First-principles data

HSE06@PBE predicts that LiAgTa2O6 in R32 has a computed smallest direct gap of 3.946 eV. PET-OMAD-S (machine-learned potential) gives W3Mo5 in C2 a bulk modulus of 273 GPa. HSE06 predicts that GeSn2S3Se3 in Cm (same cell size and shape as ZrSn2S3Se3) has a computed E_gap of 1.39 eV. LDA gives Cs2FeGaS4 in C2 ((001) in-plane biaxial strain of +1.5%) (remark: doubtful) a CBM effective mass of 3.26 mₑ. r2SCAN predicts that ZrSiC2 in R3m (under uniaxial strain of +0.75% in the [0001] direction) has an average lateral strain of -0.188 %. r2SCAN predicts that a sheet of GaN has a lowest zone-center optical phonon frequency (negative if imaginary) of 290.1 cm⁻¹. PBE predicts that Sr2ZrRuO6 in I4/m (under uniaxial strain of +1% in the [001] direction) has a volume per atom of 13.3 Å³ per atom. revPBE gives a 2D slab of niobium disulphide (+6% equibiaxial in-plane strain) a lowest zone-center optical phonon frequency (negative if imaginary) of 157.6 cm⁻¹. PBE gives WMo2 in Fmmm ((001) in-plane biaxial strain of -0.75%) a lowest zone-center optical phonon frequency (negative if imaginary) of 126.5 cm⁻¹. PBE+D3(BJ) gives BiSbTe3 in C2/m a length of lattice vector a of 15.32 Å, a lattice constant b of 4.272 Å, a c-axis lattice parameter of 9.744 Å, a volumetric mass density of 7.453 g/cm^3, a mean distance to the closest neighbouring atom of 2.931 Å and a β (conventional cell) of 94.27 degrees. PET-OMAD-S (machine-learned potential) predicts that ZrTiPd2Si4 in Pm (-2% biaxial strain in the (100) plane) has an E(ε) − E(0) of 6.564 meV atom⁻¹ and a ⟨σ_∥⟩ (tension positive) of -3.513 GPa. In the lab, HgTe (F-43m) shows a volume of 34.01 Å³/atom (diffraction). PBE+D4 gives zinc-blende mercuric telluride a volume per atom of 35.1 Å³ per atom. PBE gives MnPtNi6 in P4/mmm (at 10 GPa) a length of lattice vector a of 3.555 Å, a c-axis lattice parameter of 7.118 Å, a volumetric mass density of 11.12 g/cm^3, a mean distance to the closest neighbouring atom of 2.485 Å, a shortest Mn–neighbor distance in the first coordination shell of 2.476 Å and a maximum first-shell Mn–neighbour separation r_max of 2.514 Å. MACE-MPA-0 (machine-learned potential) predicts that sodium bismuth sulfide in I41/amd (under uniaxial strain of +2.4% in the [100] direction) has a volume per atom of 24.4 Å³ per atom. PBEsol gives La2BiAlO6 in I4/m a volumetric mass density of 7.529 g/cm^3, a mean distance to the closest neighbouring atom of 2.049 Å, a length of lattice vector a of 5.737 Å, a c-axis lattice parameter of 8.171 Å and an average distance from the Bi site to its 6 nearest neighbors of 2.296 Å. PBEsol predicts that HgMnSSe in Cm (+4.5% biaxial strain in the (001) plane) has a largest single-site spin moment (m_max) of 4.147 Bohr magnetons, an E(ε) − E(0) of 21.88 meV atom⁻¹ and a ⟨σ_∥⟩ (tension positive) of 3.243 GPa. MACE-MPA-0 (machine-learned potential) predicts that YbMn2SbBi in P3m1 (remark: without LO-TO splitting) has an ω_max(Γ) of 158 cm⁻¹. PBEsol predicts that Gd2Au2GaSb in P-6m2 has a DOS at E_F of 0.418 states/eV per atom and a largest single-site spin moment (m_max) of 6.969 Bohr magnetons. revPBE predicts that MnFeRh2 in P4/mmm has a magnetization M of 0.00 Bohr magnetons per atom. When ZnO (wurtzite, P63mc) is measured, the band gap is 3.4 eV (300 K). PBE0@PBE predicts that zinc(II) oxide in P63mc has a computed E_gap of 3.21 eV. PET-MAD-S 1.6 (machine-learned potential) predicts that TaHfC2 in P63mc (remark: doubtful: it relaxed to a cell whose proportions differ from the given one's by over 8%) has a lowest zone-center optical phonon frequency (negative if imaginary) of 69.86 cm⁻¹. PBEsol gives Mn6PbGe in P-6m2 a formation enthalpy of 0.23 eV atom⁻¹. PBE gives SnSi4Ge5 in I-4m2 (remark: without LO-TO splitting) an ω_max(Γ) of 385 cm⁻¹. PBE0@PBE predicts that a 2D slab of antimony(III) sulfide has an ionization energy of 6.02 eV. PBEsol predicts that BaSrZr2O6 in Fm-3m ((001) in-plane biaxial strain of -2.4%) (remark: doubtful) has a hole effective mass (harmonic mean over directions) of 1.179 mₑ. r2SCAN+rVV10 predicts that Li2H2OS in Pm (remark: doubtful) has a hole effective mass (harmonic mean over directions) of 0.752 mₑ. PBEsol gives zirconium nickel tin in P-62m (remark: doubtful: it includes the strain energy of another functional's geometry) a formation enthalpy of -0.58 eV atom⁻¹. WC predicts that Ba2TiSnO6 in Amm2 (+2.4% uniaxial strain along [100]) has a CBM effective mass of 0.36 mₑ. In the lab, CuInO2 (R-3m) shows a = 3.29, c = 17.39 Å (3-layer polytype, powder). PBEsol gives 3R-copper indium oxide a length of lattice vector a of 3.310 Å, a c-axis lattice parameter of 17.31 Å, a volumetric mass density of 6.380 g/cm^3, a mean distance to the closest neighbouring atom of 1.915 Å, a shortest O–neighbor distance in the first coordination shell of 1.824 Å and a maximum first-shell O–neighbour separation r_max of 1.824 Å. In experiments on CsCuCl3 (phase not stated), the ordered moment is 0.58 μB (for Cu, 4.2 K, neutron diffraction). r2SCAN predicts that CsCuCl3 in P63/mmc has a density of states within about 0.2 eV of the Fermi energy of 0.639 states/eV per atom, a spin polarization P close to the Fermi level of -100 % and a largest single-site spin moment (m_max) of 0.562 Bohr magnetons. PBE+D3(BJ) predicts that Mo2S3Te in Imm2 (at 2 GPa) has a volume per atom of 18.5 Å³ per atom. In the lab, LiTi2O4 (Fd-3m) shows a volume of 10.55 Å³/atom (diffraction). PBEsol gives LiTi2O4 spinel a volume per atom of 10.4 Å³ per atom.